Simulation summary

RPBE run on Ni2Mo3O8 [P63mc] finished: lattice constant a = 5.812 Å, lattice constant c = 10.121 Å [lab value: a = 5.747, c = 9.863 Å (15 K, neutron powder diffraction)]
LAK run on half-Heusler TiPtSn [F-43m] finished: lattice constant a = 6.256 Å [lab value: a = 6.16 Å (diffraction)]
PBE0 run on rhombohedral TiF3 finished: lattice constant a = 5.569 Å, lattice constant c = 13.659 Å [lab value: a = 5.434, c = 13.642 Å (diffraction)]
AM05 run on Ca4Al6WO16 [I-43m] finished: lattice constant a = 9.393 Å [lab value: a = 9.29 Å (diffraction)]
OFR2 run on cubic Rh3Ce [Pm-3m, cubic] finished: lattice constant a = 4.010 Å [lab value: a = 4.023 Å (diffraction)]
PBE0 run on EuZnGeS4 [Fddd] finished: lattice constant a = 12.242 Å, lattice constant b = 20.715 Å, lattice constant c = 20.770 Å [lab value: a = 12.234, b = 20.398, c = 20.682 Å (296 K, diffraction, on the paper's own axes)]
PBEsol run on cubic NiSc [Pm-3m, cubic] finished: lattice constant a = 3.122 Å [lab value: a = 3.171 Å (polycrystal, X-ray diffraction)]
HSE06 run on α-MgH2 [P42/mnm] finished: lattice constant a = 4.488 Å, lattice constant c = 2.998 Å [lab value: a = 4.518, c = 3.021 Å (rutile, powder, synchrotron XRD)]
PBEsol run on zircon-type VEuO4 finished: lattice constant a = 7.233 Å, lattice constant c = 6.322 Å [lab value: a = 7.236, c = 6.365 Å (tetragonal zircon-type, 300 K, powder XRD)]
HSEsol run on rock-salt SrTe [Fm-3m, cubic] finished: lattice constant a = 6.624 Å [lab value: a = 6.66 Å (cF8)]
PBE+D3 run on Ti3GeC2 MAX phase finished: lattice constant a = 3.061 Å, lattice constant c = 17.682 Å [lab value: a = 3.09, c = 17.76 Å]
PBEsol run on orthorhombic Na2SiO3 [Cmc21, orthorhombic] finished: lattice constant a = 10.532 Å, lattice constant b = 6.093 Å, lattice constant c = 4.817 Å [lab value: a = 10.43, b = 6.02, c = 4.81 Å (diffraction, on the paper's own axes)]
r²SCAN+D3 run on rock-salt KBr [Fm-3m, cubic] finished: lattice constant a = 6.547 Å [lab value: a = 6.601 Å (NaCl type, 298 K)]
r²SCAN+D3 run on 1T-CrTe2 [P-3m1, trigonal] (remark: D3 may have made this false) finished: lattice constant a = 3.827 Å, lattice constant c = 6.080 Å [lab value: a = 3.788, c = 6.103 Å (powder X-ray diffraction)]
BLYP run on B2 GaNi finished: lattice constant a = 2.976 Å [lab value: a = 2.879 Å (β, CsCl type)]
B3LYP run on Tl2TeBr6 [P4/mnc] finished: lattice constant a = 7.847 Å, lattice constant c = 11.447 Å [lab value: a = 7.468, c = 10.682 Å (diffraction)]